Simulation summary

Formula	Symmetry	Case	Method	Remark	Result	experimental value
ZrTi$_2$NbN$_4$(11$\bar{2}$0) surface	R3m	thickness t = 6.1 Å	PBE	doubtful: it includes the strain energy of another functional's geometry	surface energy γ 2.44 J m-2	-
Ti$_3$CN$_2$(100) surface	C2/m	thickness t = 4.5 Å	PET-MAD-S 1.6 (machine-learned potential)	-	surface energy γ 3.80 J m-2	-
cubic Ca$_2$Ge	-	neutral Ca interstitial (Ca$_{\mathrm{i}}$), Ge-rich case, periodic cell with 48 atoms	PBEsol	-	defect formation energy 1.28 eV	-
V3B2	P4/mbm	-	PBE	-	atomic volume 9.9 Å³/atom	volume = 10.02 Å³/atom (diffraction)
Al$_4$Se$_3$S	P3m1	neutral vacancy on the Se sublattice (VSe) (site 3 of 3), 32-atom host supercell	PBE+D3	-	calculated max. energy gap near E$_F$ 0.712 eV; calculated HOMO-LUMO gap 0.712 eV	-
MoZn$_7$	Fm$\bar{3}$m	neutral interstitial C atom (C$_{\mathrm{i}}$), Mo-rich case, periodic cell with 32 atoms	SevenNet-0 (machine-learned potential)	-	defect formation energy 2.18 eV	-
Sn$_4$S$_3$Se$_5$	Cm	-	MACE-MPA-0+D3(BJ) (machine-learned potential)	-	formation energy per atom -0.45 eV atom⁻¹	-
TiMo	Cmmm	-	PBE	-	lattice constant a 3.174 Å; cell parameter along the b axis 4.668 Å; lattice parameter c 4.303 Å; mass density 7.490 g/cc; mean distance to the closest neighbouring atom 2.674 Å; shortest interatomic distance 2.674 Å	-
CsSbO$_3$	Pm$\bar{3}$m	-	r2SCAN	-	lattice constant a 4.133 Å	-
Hg4Zn2Se2STe3	Pm	-	PBEsol	-	calculated bandgap 0.00 eV	-
CsCl-type LiHg	Pm-3m	neutral Li vacancy, 32-atom cell, Li-rich	PBE	-	defect formation energy 0.98 eV	-
RbCu4S3	P4/mmm	-	PBEsol	-	lattice constant a 3.847 Å; lattice parameter c 9.359 Å	a = 3.928, c = 9.43 Å (KCu4S3 type, single crystal, X-ray diffraction)
TiSiC$_2$	R3m	neutral Si on the Ti site (SiTi), 64-atom supercell, -1% in-plane biaxial strain, (0001)-oriented in the ordered crystal's frame	HSE06	-	calculated max. energy gap near E$_F$ 2.192 eV; calculated HOMO-LUMO gap 2.192 eV	-
4H-CdI2	P63mc	sheet, 2 layers	MACE-MPA-0+D3(BJ) (machine-learned potential)	-	energy of cleavage 0.23 J m-2	-
ilmenite-type NaNbO$_3$	-	-	MACE-MPA-0+D3(BJ) (machine-learned potential)	-	formation energy per atom -2.61 eV atom⁻¹	NaNbO3 (orthorhombic perovskite, Pbcm): formation enthalpy = -1299 kJ/mol (powder, 298 K, oxide melt solution calorimetry with thermochemical cycle)
CuIn$_5$O$_8$	F$\bar{4}$3m	neutral vacancy on the O sublattice (VO) (next to 4 In), 28-atom host supercell	r2SCAN+rVV10	-	average DOS within approximately ±0.4 eV of the Fermi level 0.264 states/eV per atom	-
Ca2Be4AsP3	Cm	-	PBE	-	mass density 2.868 g/cc; mean distance to the closest neighbouring atom 2.368 Å; lattice constant a 14.84 Å; cell parameter along the b axis 3.776 Å; lattice parameter c 6.540 Å; lattice parameter β (conventional cell) 116.1 deg	-
MgTiAgTl	-	slab model of the (110) surface, approximately 10 Å thick	PBE	-	lattice constant a 4.810 Å; cell parameter along the b axis 6.803 Å; mean distance to the closest neighbouring atom 2.848 Å; geometric thickness (center to center of the outermost atoms) 8.220 Å	-
beta-NaFeO2-type ZnGeN$_2$(100) surface	-	thickness t = 13.8 Å	MACE-MPA-0 (machine-learned potential)	-	surface energy γ 1.51 J m-2	-
H$_2$CdO$_2$	P$\bar{3}$m1	-1.6% biaxial strain in the (0001) plane, indexed on the ordered cell	B3LYP	-	calculated max. energy gap near E$_F$ 3.761 eV; calculated HOMO-LUMO gap 3.761 eV	H2CdO2 (P-3m1): band gap = 4.45 eV (nanostructure, 40 nm, optical absorption)
SrHg	Pm$\bar{3}$m	Hg-site Ag (AgHg), 1 out of 16	WC	doubtful: it includes the strain energy of another functional's geometry	substitutional energy 0.29 eV	-
GeSiO4	C2	N substituting for O (site 2 of 5), 6.25% N	PBE	-	lattice constant a 7.075 Å; cell parameter along the b axis 7.952 Å; lattice parameter c 7.095 Å; ⟨d$_{NN}$⟩ (dopant site, 2-fold coordination) 1.716 Å; lattice volume change on a per-atom basis -0.187 %	-
TiSe(001) surface	Pnma	thickness t = 6.3 Å	PBE	-	surface energy γ 0.77 J m-2	-
Au$_2$SiPSb	Amm2	-	PBEsol	-	mass density 9.003 g/cc; mean distance to the closest neighbouring atom 2.417 Å; lattice constant a 10.25 Å; cell parameter along the b axis 3.534 Å; lattice parameter c 11.71 Å; average nearest-neighbor distance for silicon atoms 2.355 Å	-